First-principles data

ordered Hf1.5Zr0.5Pd [P4mm], (110)-oriented surface, 9.3 Å slab by PET-OMAD-S (machine-learned potential) => surface energy per unit area 1.80 J m⁻²
Pt3Ba [R-3m] by GGA-PBEsol (remark: doubtful) => average Fermi velocity 5.606 10⁵ m/s
CoGe2 [C2/m], (100) surface, 3.6 Å film by HSE (remark: doubtful) => WF 4.00 eV
SnPb6Se4Te3 [Cm], neutral Se on the Pb site (Se_Pb) (site 4 of 6), periodic cell with 42 atoms by HSE => calculated largest energy gap near the Fermi level 0.343 eV, calculated energy of the lowest unoccupied state relative to the highest occupied state 0.343 eV, net spin magnetic moment per cell 2 μ_B, highest spin moment of any atom 0.572 μ_B
CuAg4 [Cmcm], (001)-oriented surface, 4.0 Å slab by GGA-PBEsol => calculated electronic band gap 0.00 eV
clinopyroxene magnesium metagermanate, Ca on the Mg site (Ca_Mg) (site 2 of 2), 1 out of 8 by HSE => calculated largest energy gap near the Fermi level 4.640 eV, calculated energy of the lowest unoccupied state relative to the highest occupied state 4.640 eV; vs measured: undoped MgGeO3 (Pbca): optical gap 5.68 eV (polycrystal, 295 K, diffuse reflectance)
germanium carbide [P4_2/mnm] by r²SCAN (remark: doubtful) => C11 320.7 GPa, Poisson's ratio from the Hill-averaged bulk and shear moduli 0.201, speed of sound (longitudinal, polycrystalline) 7.858 km/s
ordered Ge1.5Si3.5C [P3m1], neutral Ge-site vacancy (V_Ge) (next to 4 Si), periodic cell with 48 atoms by SCAN => density of states within about 0.4 eV of the Fermi energy 0.153 states/eV per atom
Ga2BAs2Sb [Imm2], (100) surface, 3.9 Å film by r²SCAN => surface energy per unit area 0.58 J m⁻²
CrMnSb2O8 [Cmmm], (010) surface, 9.9 Å film by HSE12s (remark: not the ground state) => ionisation energy 8.37 eV
Co2AuSe4 [I41/amd], neutral B interstitial, 28-atom cell by r2SCAN+rVV10 => density of states within about 0.4 eV of the Fermi energy 0.327 states/eV per atom
ordered Ta1.5Nb0.5VC3 [P3m1], W on the vanadium site (W_V) (site 2 of 2), 1 out of 8 by GGA-PBEsol => substitution energy E_sub 0.96 eV
Sr6Pt2Au [P-31m], (10-10) surface, 12.9 Å film by GGA-PBEsol => WF 2.77 eV
HfSTe [P3m1], 2D slab, layer number N = 1 by HSE12s => calculated electronic band gap 0.46 eV
Pt14MnNb [P4/mmm] by GGA-PBEsol => density of states within about 0.4 eV of the Fermi energy 1.024 states/eV per atom, spin polarization P close to the Fermi level 9.27 %, highest spin moment of any atom 3.698 μ_B
SnZrAg6Se8 [Amm2] by HSE => cell volume per atom 27.6 Å³ per atom